First-principles data

At the r2SCAN+rVV10 level, TiCu4As2P2 [P-3m1] shows a volume of 15 Å³/atom.
At the r2SCAN+U level, Ni2TiSiO6 [P-1] shows a volume of 10 Å³/atom.
At the DFT (r2SCAN) level, calcium fluoride [P4/mmm] shows a volume of 14 Å³/atom. Measurements on CaF2 (Fm-3m) find a volume of 13.59 Å³/atom (298 K, diffraction).
At the DFT (r2SCAN) level, Fe4Ge3 [P-3m1] shows a volume of 14 Å³/atom.
At the r2SCAN+rVV10 level, Y2Pt2Te5 [C2/m] shows a volume of 27 Å³/atom.
According to r2SCAN+rVV10, defect chalcopyrite mercury gallium selenide [I-4] has a volume of 26 Å³/atom.
According to DFT (r2SCAN), MnAlN2 [I-42d] has a volume of 11 Å³/atom.
According to DFT (r2SCAN), Rh2Sn6Ge [Pmmn] has a volume of 23 Å³/atom.
At the r2SCAN+U level, HgNi3SbO8 [R-3m] shows a volume of 14 Å³/atom.
At the DFT (r2SCAN) level, Ag2IrWO6 [P-1] shows a volume of 14 Å³/atom.
At the DFT (r2SCAN) level, Zn3Be2O5 [Pna2_1] shows a volume of 10 Å³/atom.
According to DFT (r2SCAN), LuSc3O6 [R-3m] has a volume of 12 Å³/atom.
According to r2SCAN+rVV10, AgIn2AsTe2 [I-4m2] has a volume of 32 Å³/atom.
According to r2SCANh, Hf2Sn4Nb2O13 [P1] has a volume of 15 Å³/atom.
At the DFT (r2SCAN) level, Sr2Mo2O5 [I4/mmm] shows a volume of 14 Å³/atom.
According to r2SCAN+U+rVV10, Pb2TiO3 [Pm] has a volume of 17 Å³/atom.
According to DFT (r2SCAN), GaGe2 [P-3m1] has a volume of 22 Å³/atom.
At the r2SCAN+rVV10 level, MgV2Se4 [Pmc2_1] shows a volume of 20 Å³/atom.
According to r2SCAN+rVV10, ScAlP [Immm] has a volume of 18 Å³/atom.
According to r2SCAN+rVV10, MnZrSe3 [P21/m] has a volume of 23 Å³/atom.
According to DFT (r2SCAN), ordered Ge0.25Si0.75 [Pmma] has a volume of 21 Å³/atom.
At the DFT (r2SCAN) level, LiBr [F-43m] shows a volume of 25 Å³/atom. Experiment gives LiBr (Fm-3m) a volume of 20.81 Å³/atom (diffraction).
At the DFT (r2SCAN) level, Ba5CAs2 [C2/m] shows a volume of 48 Å³/atom.
According to r2SCAN+rVV10, Sn2NbSiS6 [P1] has a volume of 23 Å³/atom.